DFT results

Within r²SCAN, scheelite strontium tungsten oxide is found to have a formation energy of -2.89 eV atom⁻¹. Measurements on SrWO4 (I41/a) find a formation enthalpy of -1639 kJ/mol, or -2.832 eV/atom (298 K, Barin's thermochemical tables). SrCa2Au intermetallic in P4mm was studied in BLYP, where its formation energy equals -0.51 eV atom⁻¹. Within DFT-LDA, NbPd4 intermetallic in I4/m is found to have a formation energy of -0.40 eV atom⁻¹. Within DFT-LDA, the potassium yttrium niobium oxide K3YNb2O8 in P-3m1 (remark: doubtful: it includes the strain energy of another functional's geometry) is found to have a formation energy of -2.92 eV atom⁻¹. the barium strontium gold arsenide BaSrAuAs in F-43m was studied in PBEsol+D3(BJ), where its formation energy equals -1.03 eV atom⁻¹. Ba2ZnWO6 in Fm-3m was studied in r²SCAN, where its formation energy equals -2.73 eV atom⁻¹. MgTa2S6 in C2/m was studied in GGA-PBEsol, where its formation energy equals -0.85 eV atom⁻¹. Within rev-vdW-DF2, HfZrS3Te in P3m1 (remark: doubtful: it includes the strain energy of another functional's geometry) is found to have a formation energy of -1.52 eV atom⁻¹. IrPt3Rh4 in R-3m was studied in r²SCAN, where its formation energy equals 0.01 eV atom⁻¹. Within DFT-LDA, the tungsten gallium carbide W2GaC in P63/mmc is found to have a formation energy of 0.01 eV atom⁻¹. Gd2Co5IrPt4 intermetallic in Immm was studied in GGA-PBEsol, where its formation energy equals -0.35 eV atom⁻¹. Zr2Cr3Ir in R-3m was studied in SevenNet-l3i5 (machine-learned potential), where its formation energy equals -0.34 eV atom⁻¹. Within r²SCAN, Li3Au4Zn intermetallic in P4/mmm is found to have a formation energy of -0.46 eV atom⁻¹. AuZnGa intermetallic in P-62m was studied in PET-OMat-S (machine-learned potential), where its formation energy equals -0.15 eV atom⁻¹. Within HSE, LaSc2In intermetallic in P4/mmm is found to have a formation energy of -0.24 eV atom⁻¹. Ti2AuNiAl2 intermetallic in P-6m2 was studied in DFT-LDA (remark: doubtful: it includes the strain energy of another functional's geometry), where its formation energy equals -0.51 eV atom⁻¹.